Calculated properties

With HISS, we obtain for orthorhombic Hf2ZrGa3 intermetallic in Cmmm, orthorhombic ((001) plane strained biaxially by +2.25%) a computed energy gap of 0.00 eV.
With LC-ωPBE, we obtain for monoclinic Al4 As3 Ga1 N1 P1 in Cm, monoclinic a computed energy gap of 5.68 eV.
Calculations on rhombohedral Al1 N5 Sb4 in R3m, rhombohedral (using the In4AlN5 cell parameters) with DFT-HSE06 yield a computed energy gap of 0.00 eV.
Calculations on monoclinic copper cadmium indium selenide CuCd2InSe4 in Cm, monoclinic with PBEsol+D3(BJ) yield a computed energy gap of 0.00 eV. In the lab, CuCd2InSe4 (alloy, F-43m) shows a band gap of 1.05 eV.
With DFT-HSE06, we obtain for orthorhombic NiGe in Pnma, orthorhombic ((010) plane strained biaxially by +1.6%) a computed energy gap of 0.00 eV.
Calculations on tetragonal AlYPd2 intermetallic in P4/mmm, tetragonal with HSEsol yield a computed energy gap of 0.00 eV.
With DFT-HSE06, we obtain for trigonal hafnium titanium tin carbide HfTi2SnC4 in P3m1, trigonal a computed energy gap of 1.47 eV.
With evGW0@PBEsol, we obtain for GaAl3N4 in Amm2 a computed energy gap of 4.63 eV. Experiment gives GaAl3N4 (alloy, P63mc) a band gap of 5.2 eV (film, doped, 295 K, photoluminescence).